We ran DFT (LDA) on CrTi2Te4 (C2/m) (spins up-up-down) and found that its theoretical bandgap is 0.00 eV.
When CuAl2O4 (Fd-3m) (+1% uniaxial strain along [111], other dimensions held) is calculated with DFT-HSE06 (remark: doubtful: the run may have ended in a false, metastable or unconverged electronic or spin state), the largest single-site spin moment (m$_{max}$) is 0.700 Bohr magnetons.
We ran rev-vdW-DF2 on ReAgO$_4$ (I4$_1$cd, #110) (remark: doubtful: it includes the strain energy of another functional's geometry) and found that its formation energy is -1.28 eV atom⁻¹. Measurements on ReAgO4 (I41/a) find a formation enthalpy of -735.8 kJ/mol (evaluated thermochemical data).
We ran DFT-r2SCAN on AgCoLa$_2$ (P4/mmm, #123) and found that its formation energy is -0.06 eV atom⁻¹.
When Co$_5$W (Cmmm, #65) ((001) plane strained biaxially by +2.4%) is calculated with MACE-MPA-0 (machine-learned potential), the cell volume per atom is 11.6 Å^3/atom.
When Sn$_4$InAu$_2$ (R-3m, #166) is calculated with PET-OMAD-S (machine-learned potential), the lowest optical phonon frequency at Γ (imaginary shown as negative) is 26.01 cm-1.
We ran DFT-PBEsol on Ni$_7$V (I4/mmm, #139) and found that its cell volume per atom is 10.5 Å^3/atom.
We ran MGGAC on OsLiCl$_6$ (R-3m, #166) (at 1 GPa) (remark: doubtful: the cells may be in different spin or electronic states, so their differences needn't come from the stated change) and found that its magnetization M is 0.38 μ_B/atom.
We ran DFT-PBEsol on CdZn3O4 (P-4m2) and found that its C33 is 161.1 GPa, its C44 is 43.62 GPa, its ν (Hill average) is 0.394, its longitudinal wave speed c$_L$ in a polycrystal is 5.372 km/s, its polycrystalline transverse sound velocity is 2.244 km/s and its Debye temperature from elastic constants is 323.6 K.
We ran BLYP on CuMoNbTi (Pmmm, #47) (+1.5% biaxial (001) strain at constant perpendicular cell length) and found that its theoretical bandgap is 0.00 eV.
We ran HSEsol on Ba3Sr3Ir3Al2Ga (Cm) (+0.8% uniaxial strain along [010]) and found that its cell volume per atom is 34.1 Å^3/atom.
When AuPdSb$_4$ (P4/mmm, #123) is calculated with WC, the formation energy is -0.12 eV atom⁻¹.
When Zn$_4$GeSTe$_4$ (I4mm, #107) is calculated with DFT-r2SCAN, the cell volume per atom is 23.9 Å^3/atom.
When Sc4SnSbTe2 (P2/m) is calculated with DFT-r2SCAN, the ρ is 5.467 g/cm3, the nearest-neighbor distance averaged over all atoms is 2.914 angstrom, the lattice constant a is 7.215 angstrom, the cell length b is 4.162 angstrom, the c lattice constant is 7.244 angstrom and the β (conventional cell) is 109.4 °.
We ran SCAN on Co$_2$NiTi (P4/mmm, #123) (at 5 GPa) (remark: doubtful) and found that its cell volume per atom is 11.2 Å^3/atom.
When C$_{18}$H$_{12}$ClN$_3$O$_3$ (P-1, #2) is calculated with rVV10 (remark: doubtful: the cell isn't fully relaxed), the cell volume per atom is 9.9 Å^3/atom. In the lab, it shows a volume of 10.51 Å³/atom (293 K, diffraction).